Calculated properties

crystal; symmetry; case; functional; remark; result; observed
CTe2 (carbon ditelluride); #166; -; rVV10; -; calculated VBM–CBM gap 0.63 eV; -
NaCaSb; #216; -; hybrid DFT (HSE06); doubtful; direction-averaged hole mass mh (harmonic mean) 1.512 m_0; -
HfScAl; #194; -; DFT-PBEsol; -; V/N 19.8 Å³ per atom; -
rhombohedral perovskite LaNiO3; -; -1.2% uniaxial strain parallel to [1-100]; DFT (r2SCAN); doubtful: the cells may differ in a second way, such as a distortion that only some of them made, so their differences needn't come from the stated change; "a-axis lattice constant 5.371 Å; c-axis lattice parameter 13.28 Å; D_calc 7.346 g/cc; mean nearest-neighbor separation 2.031 Å; distance from nickel to the closest atom in its first coordination shell 1.920 Å; maximum distance from Ni to its first-shell neighbors 1.927 Å"; "unstrained LaNiO3 (perovskite, R-3c): density = 7.212 g/cm³ (from unit-cell volume); unstrained LaNiO3 (rhombohedral perovskite, R-3c): a = 5.457, c = 13.146 Å"
MgZnSeTe; #160; -; WC; -; lowest optical-branch frequency at the BZ center (negative for an imaginary mode) 39.50 cm⁻¹; -
Mn2PtPd; #47; -; DFT-PBEsol; not the ground state; magnetic moment 2.17 Bohr magnetons per atom; -
BeCdSi2As4; #82; -; DFT-PBEsol; -; Debye temperature from elastic constants 360.4 K; -
Pb2TcO4; #139; -; DFT-PBEsol; -; formation enthalpy -1.26 eV per atom; -
PuS (plutonium monosulphide); #194; relaxed from the NiAs structure type; DFT (r2SCAN); -; V/N 23.4 Å³ per atom; PuS (Fm-3m): volume = 21.21 Å³/atom (diffraction)
Cu3AuAg2Zn8; #6; under 2.5 GPa pressure; DFT-PBEsol; doubtful: the cell's symmetry or starting geometry may have kept it from a lower structure; electronic density of states near the Fermi level (within about 0.4 eV) 0.224 states/eV per atom; -
Ta2Se3; #11; +0.5% uniaxial strain parallel to [100]; hybrid DFT (HSE06); -; electronic density of states near the Fermi level (within about 0.2 eV) 0.293 states/eV per atom; -
TiCoSi; #62; -2% uniaxial strain parallel to [100]; DFT (r2SCAN); -; "reflectance R at λ = 589 nm 55.36 %; n(589 nm) 3.666; extinction coefficient at 589 nm 3.328; n(193 nm) 1.698; extinction coefficient at 193 nm 1.898"; -
YCr2AlO6; #146; -; r²SCAN+rVV10; -; formation enthalpy -2.99 eV per atom; -
In4Hf2GeO12; P1; -; SCAN; doubtful: it includes the strain energy of another functional's geometry; formation enthalpy -2.44 eV per atom; -
GaBN2; P3m1; -2% biaxial strain in the (0001) plane; DFT (LDA); -; V/N 8.1 Å³ per atom; -
CClAs; #107; under 1.5 GPa pressure; rVV10; -; V/N 27.0 Å³ per atom; -